According to r2SCAN, BiSeI (P3m1) has a crystallographic density Dx of 6.28 g/cm^3, a decomposition energy ΔEd (compound minus competing phases) of 9 meV atom⁻¹ and a cohesion energy of 2.51 eV/atom. When BiSeI (Pnma) is measured, the density is 7.16 g/cm³ (298 K, X-ray).

At the r2SCAN+D4 level, CdMoTeO₆ (P4̄2₁m) shows a crystallographic density Dx of 5.69 g/cm^3 and a decomposition energy ΔEd (compound minus competing phases) of 1 meV atom⁻¹. When it is measured, the density is 5.682 g/cm³ (tetragonal, X-ray density from lattice parameters).

According to r2SCAN+rVV10, rock-salt NdBi has a volume of 34.0 Å³ per atom. Experimentally, it has a volume of 33.14 Å³/atom (diffraction).

According to r2SCAN+U+rVV10, VBr3 (P63/mcm) has a volume of 28.3 Å³ per atom.

According to r2SCAN, the Gd-Pt compound GdPt₅ (F4̄3m) (remark: the magnetic order is undecided) has a net spin moment of 1.19 μB per atom.

At the r2SCAN level, LuMg3 (P3m1) shows an E_form of -0.03 eV/atom.

At the r2SCAN+U level, CrTiSiO₅ (P1̄) shows a current spin polarization along the optimal direction of 0.0 %, a largest altermagnetic band splitting of 0.00 eV and a mean altermagnetic band splitting of 0.000 eV.

According to r2SCAN+rVV10, CdI2-type HfTe₂ has a net spin moment of 0.00 μB per atom.

At the r2SCAN level, GeSiP2N6 (C2/c) shows a volume of 8.8 Å³ per atom.

According to r2SCAN+rVV10, the Ca-Bi compound CaBi₂ (Cmcm) has a net spin moment of 0.00 μB per atom.

At the r2SCAN level, the lithium magnesium gallium fluoride LiMgGaF₆ (P3̄1c) shows a volume of 10.1 Å³ per atom.

At the HSE06 level, CsAuI₂Br (I4/mmm) shows a computed direct band gap of 0.79 eV.

At the r2SCAN level, the lithium iron telluride LiFeTe₂ (I4̄2d) shows a volume of 29.4 Å³ per atom.

According to r2SCAN, TbNbO4 (I41/amd) has an E_form of -3.36 eV/atom.

At the r2SCAN level, Ta2V3B4 (P-6m2) shows an E_form of -0.80 eV/atom.

According to r2SCAN, the gadolinium rhodium boride Gd₂Rh₆B (Fm3̄m) has a compression modulus of 186 GPa.